{"compound": "K1 La1 O6 Zr2", "space_group": "Fm-3m", "method": "LDA+U", "volume per atom [A^3/atom]": 13.6}
{"compound": "Au3 Sb2 Sn2", "space_group": "Cm", "method": "AM05", "remark": "doubtful: it includes the strain energy of another functional's geometry", "ΔEf [eV/atom]": -0.07}
{"compound": "Ag2 Li1", "space_group": "Fd-3m", "system": "+1% biaxial strain in the (001) plane", "method": "DFT (PBE)", "mass density [g/cm³]": 6.171, "nearest-neighbor distance averaged over all atoms [Å]": 2.908, "distance from lithium to the closest atom in its first coordination shell [Å]": 3.210, "maximum distance from Li to its first-shell neighbors [Å]": 3.389, "lattice strain perpendicular to the (001) planes [%]": -1.225}
{"compound": "α-arsenic", "system": "-2.4% uniaxial strain along [1-100]", "observed": "unstrained As (R-3m): volume 21.30 Å³/atom (4 K, diffraction)", "method": "SevenNet-l3i5+D3(BJ) (machine-learned potential)", "volume per atom [A^3/atom]": 21.3}
{"compound": "w-boron nitride", "system": "+1% uniaxial strain along [0001]", "observed": "unstrained BN (hexagonal, P63/mmc): band gap 6.4 eV (approximate)", "method": "PBE0@PBE", "theoretical band gap Eg [eV]": 7.22}
{"compound": "Al2 O6 Sc1 Y1", "space_group": "P-3m1", "method": "DFT (PBE)", "conduction-band effective mass [mₑ]": 0.42}
{"compound": "HfNbNi2", "space_group": "P4/mmm", "method": "DFT (PBEsol)", "wavenumber of the lowest-lying optical phonon at the Brillouin zone centre (negative if imaginary) [cm-1]": 93.56}
{"compound": "ordered Cd0.75Hg0.25Te", "space_group": "Pm", "system": "+3% uniaxial strain along [010], other dimensions held", "method": "DFT (PBE)", "σ_uniaxial (tensile > 0) [GPa]": 1.523}